| Crystal | Space group | lab value | Functional | Calculated direct band gap [eV] |
|---|---|---|---|---|
| CsCl-type RbCl | - | RbCl (Fm-3m): band gap = 8.29 eV | HSE06 | 6.43 |
| tetragonal Cd5Te4Cl2 | P-4m2 | - | r2SCAN+rVV10 | 1.19 |
| orthorhombic Bi2S3 | Pnma | - | HSE06 | 1.87 |
| LiAuI4 | P21/c | - | HSE06 | 1.34 |
| orthorhombic ordered Rb0.5Na0.5TaO3 | Amm2 | - | HSE06 | 3.99 |
| tetragonal RaHfS3 | I4/mcm | - | HSE06 | 1.85 |
| Ba2La2N3Br | R-3m | - | HSE06 | 1.39 |
| pyrochlore La2Sn2O7 | - | optical gap = 3.93 eV (cubic, hydrothermal powder, 13 nm crystallites, from absorption edge, UV-vis diffuse reflectance) | HSE06 | 4.40 |
| benitoite-type BaTiGe3O9 | - | - | HSE06 | 5.16 |
| tetragonal KMgBi | P4/nmm | band gap = 0.02 eV (single crystal, 5.2 K, scanning tunnelling spectroscopy) | HSE06 | 1.00 |
| Ge2SiH | P1 | - | HSE06 | 1.09 |
| rhombohedral LaInS2 | R-3m | - | HSE06 | 2.56 |